DFT results

cubic ThO2 (Fm-3m, No. 225), single point on the r2SCAN geometry by r²SCAN0 => theoretical band-gap energy 7.17 eV [experimental value: band gap = 5.4 eV (fluorite (cubic), single crystal, spectroscopic ellipsometry)]
hexagonal La2O3 (P-3m1, No. 164) by r²SCAN+rVV10 => K_0 125 GPa [experimental value: bulk modulus = 113 GPa (A-type hexagonal)]
Ta4AlC3 MAX phase by revPBE => E_form -0.56 eV atom⁻¹
Cu2MnAl Heusler alloy (Fm-3m) by r²SCAN+D3 => average volume per atom 12.6 Å³/atom [experimental value: volume = 13.17 Å³/atom (diffraction)]
Ba3V4O13 (C2/c) by r²SCAN0 (remark: of the electrons alone, at long wavelengths) => index of refraction 1.75, birefringence 0.0430
β-PbO2 (P42/mnm, No. 136) by r²SCAN+D3 => average volume per atom 14.0 Å³/atom [experimental value: volume = 13.88 Å³/atom (diffraction)]
orthorhombic GdSi (Pnma, No. 62) by PBE+D3 => Gd spin moment 7.04 Bohr magnetons
half-Heusler ErPdBi by vdW-DF2 => average volume per atom 27.2 Å³/atom
calcite-type FeBO3 (R-3c, No. 167) by BLYP (remark: in its own antiferromagnetic order) => net magnetic moment μ 0.00 μ_B/atom
Co2Si (Pnma) by r²SCAN+D3 => net magnetic moment μ 0.50 μ_B/atom
fluorite-type SrCl2 (Fm-3m) by r²SCAN0 => theoretical minimum vertical gap between the valence and conduction bands 7.83 eV [experimental value: band gap = 7.5 eV (Cl K and L2)]
triclinic BaPd(IO3)4 (P1, No. 1) by r²SCANh => average volume per atom 16.8 Å³/atom [experimental value: volume = 16.60 Å³/atom (293 K, diffraction)]